DFT results

1. silver cadmium iodide (P-42m, tetragonal): DFT-PBEsol (remark: without LO-TO splitting) top zone-centre optical mode 146 cm^-1
2. Sb3P (P-1, triclinic): rVV10 (remark: without LO-TO splitting) top zone-centre optical mode 277 cm^-1
3. L12 titanium trialuminide: LAK D(E) averaged from about 0.4 eV below to about 0.4 eV above E_F 0.518 states/eV per atom
4. Sn2Si7C (R3m): DFT-PBEsol minimum optical phonon frequency ω_min at the Γ point (imaginary modes negative) 46.64 cm^-1
5. ZnRh2Pt (Cmmm, orthorhombic): PET-MAD-S 1.6 (machine-learned potential) E_form -0.28 eV atom⁻¹
6. C4N6 (Cmce, orthorhombic): rVV10 V/N 13.5 A^3/atom; vs observed: volume = 14.21 Å³/atom (150 K, diffraction)
7. AgPSe (Pnma, orthorhombic): DFT-HSE06 (remark: doubtful: it includes the strain energy of another functional's geometry) E_form -0.10 eV atom⁻¹
8. PtSBr2 (P21/m), -2% biaxial strain in the (100) plane: r2SCAN+rVV10 lattice parameter along the a axis 7.733 Å, lattice parameter b 3.423 Å, lattice constant c 7.471 Å, density ρ 6.589 g cm⁻³, nearest-neighbor distance averaged over all atoms 2.328 Å, minimum first-shell coordination distance d_min of Pt 2.271 Å
9. Si2CN4 (Aea2, orthorhombic), +1.2% strain applied along the [100] axis: DFT-r2SCAN minimum optical phonon frequency ω_min at the Γ point (imaginary modes negative) 100.1 cm^-1
10. Sn2ZrO6 (P-31m, trigonal): DFT-HSE06 E_form -2.22 eV atom⁻¹
11. Ge2SiC (Pmm2, orthorhombic), +3% isotropic strain within the (001) plane: DFT-HSE06 theoretical band gap 0.00 eV
12. LiAg2NbSe4 (P-42m): DFT-r2SCAN hole effective mass (harmonic mean over directions) 0.725 m0